{"compound": "fluorite-type YH2", "expt.": "a = 5.199 Å (fluorite type)", "method": "SCAN", "cell length a [Å]": 5.196}
{"compound": "tetragonal barium manganese arsenide BaMn2As2", "space_group": "I4/mmm, #139", "expt.": "a = 4.163, c = 13.448 Å (ThCr2Si2-type tetragonal, powder X-ray diffraction)", "method": "GGA-PBEsol", "cell length a [Å]": 4.006, "unit-cell parameter c [Å]": 13.026}
{"compound": "hexagonal zinc molybdenum oxide Zn2Mo3O8", "space_group": "P63mc, #186", "expt.": "a = 5.759, c = 9.903 Å (diffraction)", "method": "r²SCAN", "cell length a [Å]": 5.764, "unit-cell parameter c [Å]": 9.936}
{"compound": "CaCu5-type LaNi5", "space_group": "P6/mmm", "expt.": "a = 5.016, c = 3.983 Å (D2d)", "method": "BLYP", "cell length a [Å]": 5.099, "unit-cell parameter c [Å]": 4.042}
{"compound": "Au", "space_group": "Fm-3m", "expt.": "a = 4.07 Å (face-centered cubic, 293 K, printed as angstrom, possibly old kX scale)", "method": "GGA-PBE", "cell length a [Å]": 4.157}
{"compound": "HfNiSn half-Heusler", "expt.": "a = 6.083 Å (quoted from Jeitschko)", "method": "r²SCAN", "cell length a [Å]": 6.070}
{"compound": "MAX-phase V2GeC", "expt.": "a = 2.999, c = 12.242 Å (293 K, powder XRD)", "method": "revTPSS", "cell length a [Å]": 2.977, "unit-cell parameter c [Å]": 12.090}
{"compound": "TmNi2B2C", "space_group": "I4/mmm", "expt.": "a = 3.49, c = 10.628 Å (5 K, 11B-enriched, neutron powder diffraction)", "method": "optB86b-vdW", "cell length a [Å]": 3.477, "unit-cell parameter c [Å]": 10.475}
{"compound": "cubic calcium boride CaB6", "space_group": "Pm-3m, #221", "expt.": "a = 4.153 Å (CaB6 type)", "method": "r²SCAN+D3", "cell length a [Å]": 4.122}
{"compound": "cubic cesium sodium bismuth chloride Cs2NaBiCl6", "space_group": "Fm-3m, #225", "expt.": "a = 10.839 Å (cubic double perovskite, single crystal, 300 K, X-ray diffraction)", "method": "r²SCAN", "cell length a [Å]": 10.894}
{"compound": "Li2In2GeSe6", "space_group": "Cc", "expt.": "a = 12.723, b = 7.453, c = 12.67 Å (single crystal, 296 K, single-crystal diffraction, on the paper's own axes)", "method": "r²SCANh", "cell length a [Å]": 12.840, "unit-cell edge length b [Å]": 7.525, "unit-cell parameter c [Å]": 12.765, "lattice parameter β [deg]": 109.72}
{"compound": "orthorhombic lithium indium sulfide LiInS2", "space_group": "Pna21, #33", "expt.": "a = 6.874, b = 8.033, c = 6.462 Å (orthorhombic wurtzite-type (beta-NaFeO2 type), Pna21 setting, X-ray diffraction, on the paper's own axes)", "method": "HSE", "cell length a [Å]": 6.933, "unit-cell edge length b [Å]": 8.094, "unit-cell parameter c [Å]": 6.524}